| Compound | Space group | System | Functional | Remark | Total (electronic + ionic) dielectric constant | experiment |
|---|---|---|---|---|---|---|
| BAlN$_{2}$ | P-4m2 | - | PBEsol | - | 10.3 | - |
| rock-salt CaSe | Fm-3m | - | PBE | - | 12.6 | static permittivity 7.8 |
| AlAs | F-43m | at the lattice parameters of AlP | PBEsol | - | 10.7 | unstrained AlAs (F-43m): static permittivity 10.06 (300 K, derived from the measured refractive index) |
| MoSeTe | R3m | - | PBE+D3(BJ) | - | 17.9 | - |
| Ba3CaBr8 | Pm-3m | - | PBE | - | 11.7 | - |
| wurtzite BeS | P63mc | at 20 GPa | PBEsol | - | 6.8 | - |
| rutile HfO$_{2}$ | - | - | PBE | - | 28.3 | HfO2 (phase not stated): static permittivity 25 (298 K) |
| 2H-AlP | - | uniaxial [1-100] strain of +2%, laterally clamped | PBEsol | - | 10.8 | unstrained AlP (F-43m): static permittivity 10.2 (approximate value) |
| Ge3N4 | I-43d | - | PBEsol | - | 12.3 | Ge3N4 (amorphous): static permittivity 8 (film, vapor deposited, average over growth temperatures) |
| KLaTiO$_{4}$ | P4/nmm | at 5 gigapascals | PBEsol | - | 20.5 | - |
| tetragonal PbTiO$_{3}$ | - | +2.4% biaxial (001) strain at constant perpendicular cell length | PBEsol | - | 124.5 | unstrained PbTiO3 (tetragonal perovskite, P4mm): static permittivity 200 (298 K) |
| Ti$_{2}$Si$_{3}$C$_{5}$ | P3m1 | -1% uniaxial strain parallel to [0001] | PBEsol | doubtful | 17.9 | - |
| 4H-ZnSe | P63mc | +3.6% biaxial strain in the (0001) plane, other dimensions held | PBEsol | doubtful | 11.5 | unstrained ZnSe (cubic, F-43m): static permittivity 9.1 (300 K) |
| SD-Li$_{2}$PNO$_{2}$ | - | biaxial ε$_{∥}$ = +2%, (010) plane | r2SCAN | - | 6.6 | - |
| ZnSc$_{2}$O$_{4}$ spinel | - | - | PBEsol | - | 16.8 | - |
| LuGaAl$_{2}$O$_{6}$ | R3 | - | PBE | - | 15.1 | - |